Simulation summary

compound	symmetry	theory	calculated least direct gap [eV]	calculated band gap with spin-orbit coupling [eV]	density [g/cm³]	energy above competing phases [meV/atom]	experimental value
rhombohedral BiRbS2	R-3m	HSEsol	2.38	1.41	5.36	-47	band gap = 1.36 eV (300 K, thermal gap)